Calculated properties

Bi2TiAlO6 [P4/mmm, #123] was studied in DFT (LDA) (remark: doubtful: it includes the strain energy of another functional's geometry), where its formation energy equals -2.3 eV per atom. ZrNb2CN2 [P-3m1, #164] was studied in DFT (PBE), where its formation energy equals -1.1 eV per atom. GaAl2P2Sb [Imm2, #44] was studied in PET-OMat-S (machine-learned potential) (remark: without LO-TO splitting), where its maximum zone-center phonon frequency (no LO-TO splitting) equals 401 cm⁻¹. Within PBE+D3, RbPbI2Br [P4/mmm] is found to have a me* of 0.14 mₑ. W3MoO12 [P4, #75] (-1% uniaxial deformation along [001]) was studied in DFT (PBEsol), where its lattice parameter a equals 5.249 Å, its c-axis length equals 7.803 Å, its crystallographic density Dx equals 6.483 g cm⁻³, its ⟨dNN⟩ equals 1.829 Å, its min. O–1NN distance equals 1.737 Å and its maximum distance from O to its first-shell neighbors equals 1.905 Å. Nb2W5 [C2/m, #12] (+2% uniaxial deformation along [100]) was studied in DFT (PBEsol), where its DOS within ~0.2 eV of EF equals 0.431 states/eV per atom, its strain energy equals 5.907 meV/atom and its uniaxial stress (tension positive) equals 5.641 GPa. zinc-blende SiGe was studied in DFT (PBEsol) (remark: without LO-TO splitting), where its maximum zone-center phonon frequency (no LO-TO splitting) equals 407 cm⁻¹. Experiment gives Si0.5Ge0.5 (diamond-type random alloy, Fd-3m) a highest zone-centre phonon of 490 cm⁻¹ (film, 300 K, Raman scattering). WRuAgAl [F-43m, #216] (at the lattice parameters of TaRuAgAl) was studied in DFT (PBE), where its ⟨dNN⟩ equals 2.750 Å and its average W-site bond length (8 nearest neighbors) equals 2.750 Å. Within PET-OMAD-S+D3(BJ) (machine-learned potential), Ga4TeSe2S [P3m1] (P3m1 order with 0% unlike pairs) is found to have a relative energy taking the P3m1 atomic ordering with 25% unlike-species pairs as zero of -0.009 meV/atom. Within GFN1-xTB (tight binding), CoNiSi4 [P4/mmm, #123] (-1% uniaxial deformation along [001]) (remark: without LO-TO splitting) is found to have a maximum zone-center phonon frequency (no LO-TO splitting) of 352 cm⁻¹. Within DFT (PBE), AgLi6BiO6 [R-3m, #166] (remark: doubtful: the cell is unstable against strain in DFT) is found to have a single-crystal elastic constant C11 of 116.1 GPa, a single-crystal elastic constant C12 of 75.66 GPa, a single-crystal elastic constant C13 of 56.02 GPa, a single-crystal elastic constant C33 of 160.2 GPa and a single-crystal elastic constant C44 of 26.19 GPa. HfSi4C4Sn [R3m, #160] was studied in rev-vdW-DF2, where its formation energy equals -0.1 eV per atom.